Task: estimate the GGA-PBE result for La3Tl5 [No. 63].
Answer: magnetic moment per atom 0.00 Bohr magnetons per atom

Q: What does r²SCAN give for Ti4As5 [No. 164]?
A: The density is 5.66 g cm⁻³, the energy relative to the most stable decomposition products is 56 meV atom⁻¹, the E_coh per atom is 4.56 eV per atom and the D(E_F) is 0.44 per eV per atom.

Q: What does r2SCAN+rVV10 give for thorium(IV) selenide [No. 62]?
A: The density is 8.48 g cm⁻³, the energy relative to the most stable decomposition products is -91 meV atom⁻¹ and the E_coh per atom is 5.98 eV per atom.
When it is measured, the density is 8.5 g/cm³.

Q: What does our DFT code (r2SCAN) give for magnesium-doped c-AlN with a doping level of 10^15 cm⁻³, grown in 10^−1 bar of hydrogen at 1100 °C (anion share 1) and post-annealed at 1100 °C (remark: hydrogen from H2 or its compound with the anion, whichever gives it the lower chemical potential; an upper limit)?
A: The log10 of the compensating charge density in e/cm³ is 12.

Task: estimate the r2SCAN+U, scaled to measurement result for MgWO4·H2O [No. 15].
Answer: r²SCAN+U emission energy E_em of Mn²⁺ 1.66 eV

Q: What does VASP (PBEsol) give for a crystal of GaSe grown at anion share 1 and a temperature of 650 °C, with cadmium doping of 10^18.25 per cm³ (remark: in holes, at the solubility limit)?
A: The log10 of the doping limit in cm⁻³ is 17.45.

Task: estimate the r²SCAN result for Heusler Co2FeGe.
Answer: E_form -0.21 eV per atom
When Co2FeGe (Fm-3m) is measured, the formation enthalpy is -46 kJ/mol (give or take 0.022, at 298 K, by direct synthesis calorimetry).

Task: estimate the HSE06+D3 result for NbICl [No. 216].
Answer: theoretical E_g^dir 2.33 eV, density 6.05 g cm⁻³ and energy relative to the most stable decomposition products 38 meV atom⁻¹